DFT results

r²SCAN gives a neutral Ru-on-Zr antisite (14-fold site) in zirconium ruthenium telluride (Zr6RuTe2) in P31m, No. 157 (simulation box of 27 atoms) a maximum host-atom displacement of 0.289 Å.

HSE06 gives substitutional Rb on the Cs site (site 2 of 2) in cesium iron fluoride (CsFeF4) in P4/nmm, No. 129 (site fraction 1/4) (remark: not the ground state; doubtful: it includes the strain energy of another functional's geometry) a substitution energy E_sub of 0.0 eV.

PBEsol gives dinickel boride (Ni2B) in Pnma, No. 62 a density of states within about 0.4 eV of the Fermi energy of 0.596 states/eV per atom.

Experimentally, undoped NaVO3 (C2/c) has a band gap of 3.1 eV (powder, 295 K, diffuse reflectance). HSE06 predicts that substitutional Li on the Na site (site 2 of 2) in alpha-sodium metavanadate (site fraction 1/8) has a calculated largest gap near EF of 4.799 eV and a calculated energy of the lowest unoccupied state relative to the highest occupied state of 4.799 eV.

EV93 gives intermetallic Mn5CoNi4 in P4/m, No. 83 a density of states within about 0.4 eV of the Fermi energy of 0.544 states/eV per atom, a spin polarization P close to the Fermi level of -32.39 % and a maximum spin magnetic moment on a single atom of 3.593 μB.

HSE12 predicts that In3GaTe2Se2 in Pm, No. 6 (remark: doubtful: the result may owe much to the strain of another method's geometry) has a calculated lowest direct bandgap of 1.285 eV.

HSE06 gives the (010) face of ruthenium cobalt nickel germanide (Ru2CoNiGe4) in Cm, No. 8 (d_slab = 9.3 Å) a workfunction of 4.8 eV.

r²SCAN predicts that substitutional Cd on the Mg site in intermetallic Mg2PdAu6 in C2/m, No. 12 (site fraction 1/8) has a density of states within about 0.4 eV of the Fermi energy of 0.278 states/eV per atom.

AM05 predicts that a neutral Pt-on-Zn antisite (site 3 of 3) in intermetallic PtZn3 in C2/m, No. 12 (simulation box of 32 atoms) has a density of states within about 0.4 eV of the Fermi energy of 0.306 states/eV per atom.

HSE06 gives a neutral Te vacancy defect (site 5 of 6) in Cd7STe6 in R3m, No. 160 (simulation box of 42 atoms) a calculated largest gap near EF of 1.477 eV and a calculated energy of the lowest unoccupied state relative to the highest occupied state of 1.477 eV.

r²SCAN gives substitutional Mo on the vanadium site in nickel vanadium oxide (NiVO4) in Imma, No. 74 (site fraction 1/6) an a-axis length of 5.758 Å, a unit-cell parameter b of 6.130 Å, a cell parameter along the c axis of 6.753 Å, a ⟨d⟩ from the doped site to its 6 NNs of 1.937 Å and a lattice volume change on a per-atom basis of 1.695 %.

r2SCAN+D3(BJ) gives SiSbSe3 in R-3, No. 148 a CBM effective mass of 0.18 m0.